Calculated properties

- monoclinic TiZn2Al5 in C2/m, -2% (010) biaxial strain: HSEsol volume 15.3 Å³ per atom
- rhombohedral Hf4IrNi3 in R-3m: PBEsol volume 15.9 Å³ per atom
- tetragonal Zn2HgS2Te in I-4m2, pressure: 6 GPa: PBEsol volume 22.1 Å³ per atom
- tetragonal CaAl2Te4 in I422: AM05 volume 31.0 Å³ per atom
- trigonal HfWSi2C4 in P3m1, P3m1 chemical order, 30% hetero-pairs: MS-PBEl volume 12.4 Å³ per atom
- Sr2N2S in C2/c: PET-OMat-S (machine-learned potential) volume 21.0 Å³ per atom
- tetragonal Ga3PAs2 in I-4m2: PET-OMat-S (machine-learned potential) volume 22.8 Å³ per atom
- Ag3P11 in Cm, at 4.5 GPa: HSE06 volume 19.2 Å³ per atom [experiment: Ag3P11 (Cm) at ambient pressure: volume 20.31 Å³/atom (diffraction)]
- cubic La2AgGa in Fm-3m: HSE06 volume 28.0 Å³ per atom
- triclinic C6H11NO5 in P1, pressure: 4 GPa: vdW-DF3-opt1 volume 6.9 Å³ per atom [experiment: C6H11NO5 (P1) at ambient pressure: volume 8.15 Å³/atom (150 K, diffraction)]
- rhombohedral Mg2SrUO6 in R-3: r2SCAN volume 13.9 Å³ per atom
- Ir8Li3HgGe4 in I4/mmm: HSE06 volume 13.8 Å³ per atom
- TeCl in P-1: rev-vdW-DF2 (remark: doubtful: it relaxed to a cell whose proportions differ from the given one's by over 8%) volume 29.6 Å³ per atom
- orthorhombic SnAl2GeP4 in Fmm2: r2SCAN volume 21.3 Å³ per atom
- cubic RaSrBiSbO6 in F-43m: r2SCAN50 volume 15.2 Å³ per atom
- rhombohedral Cd4Mg3S2Se5 in R3m, +2.4% (11-20) biaxial strain: HSE06 volume 21.7 Å³ per atom
- Ge2SSe3 in Cm: r2SCAN+D3(BJ) volume 28.5 Å³ per atom
- trigonal SrPbH2O2ClBr in P3m1, uniaxially strained by +0.8% along [11-20]: PBEsol volume 19.0 Å³ per atom
- AgZnIn2 in R-3m, -1.2% biaxial strain in the (0001) plane: r2SCAN volume 20.3 Å³ per atom
- tetragonal AuGaSe2 in P-4m2: PBEsol+D3(BJ) volume 23.5 Å³ per atom
- orthorhombic MoCr2C in Cmcm: SG4 volume 10.3 Å³ per atom
- hexagonal Sc5Ge3 in P63/mcm: HSE06 volume 20.1 Å³ per atom
- Y2Si2O7 in P21/m, -1% biaxial strain in the (001) plane: r2SCAN volume 12.7 Å³ per atom [experiment: unstrained Y2Si2O7 (P21/m): volume 12.79 Å³/atom (diffraction)]
- orthorhombic LaTeO in Cmce: PBEsol volume 22.9 Å³ per atom